DFT results

At the PET-OMat-S (machine-learned potential) level, Co3NiSi4 (#4) shows a cell volume per atom of 11.0 Å³/atom.

At the GFN1-xTB (tight binding) level, 1T-NbSe2 (#164) (-3% biaxial strain in the (0001) plane, other dimensions held) shows a DOS within ~0.2 eV of EF of 1.105 states/eV per atom and a mean carrier speed at the Fermi energy of 2.447 10⁵ m/s.

According to PBE+D3(BJ), MoReSe4 (#187) has a DOS within ~0.2 eV of EF of 0.545 states/eV per atom.

According to GGA-PBEsol, VMoTe4 (#10) has a mean Mo-site bond distance (CN = 6) of 2.714 Å.

At the PBE+D3(BJ) level, CdIn2GeO4 (#164) (on the lattice of CdIn2SnO4) shows a N(EF) of 0.259 states/eV per atom.

According to PET-OMAD-S (machine-learned potential), Al3PAs2 (#156) has a bulk elastic modulus of 72 GPa.

At the GGA-PBE level, rock-salt CdO (+0.8% uniaxial strain along [110]) shows a wavenumber of the lowest-lying optical phonon at the Brillouin zone centre (negative if imaginary) of 224.6 cm-1.

According to GGA-PBEsol, In5Ga2PAs6 (R3m) (-0.75% biaxial strain in the (0001) plane) has a unit-cell parameter a of 4.169 Å, a unit-cell edge length c of 72.47 Å, a mass density of 5.453 g/cc, a ⟨dNN⟩ of 2.538 Å, a minimum first-shell distance around As of 2.450 Å and a maximum first-shell As–neighbour separation r_max of 2.637 Å.

According to rev-vdW-DF2, NiCu (#65) (remark: doubtful: it includes the strain energy of another functional's geometry) has a formation energy per atom of 0.06 eV atom⁻¹.

At the r²SCAN level, Zn2In2O5 (P63/mmc) shows a theoretical bandgap of 1.16 eV. As measured, Zn2In2O5 (phase not stated) has a band gap of 2.9 eV (3.6e+20 carriers per cm³).

According to GGA-PBE, cubic PbTiO3 (remark: without LO-TO splitting) has a highest optical phonon frequency at Γ of 460 cm-1. As measured, PbTiO3 (tetragonal perovskite, P4mm) has a highest zone-centre phonon of 626.8 cm⁻¹ (ceramic, 300 K, unpolarised Raman).

At the GGA-PBEsol level, a sheet of SnSe shows a ⟨dNN⟩ of 2.685 Å, a vertical height h between the lowest and highest atoms of 2.709 Å, a unit-cell parameter a of 4.230 Å, a length of lattice vector b of 4.237 Å and a mean Sn-site bond distance (CN = 5) of 2.932 Å.

According to GGA-PBEsol, ScInAlN3 (#44) (+2.4% uniaxial strain along [001], other dimensions held) has a conduction-band effective mass of 0.52 m_0.

According to AM05, WMoP2As2 (#8) (+2% uniaxial strain along [001]) has a DOS within ~0.2 eV of EF of 0.191 states/eV per atom.

At the MACE-MPA-0+D3(BJ) (machine-learned potential) level, WCr2Si6 (#21) (-1% biaxial strain in the (001) plane) shows a cell volume per atom of 12.0 Å³/atom.

According to r²SCAN, a free-standing 2D crystal of SrO has a conduction-band effective mass of 0.87 m_0.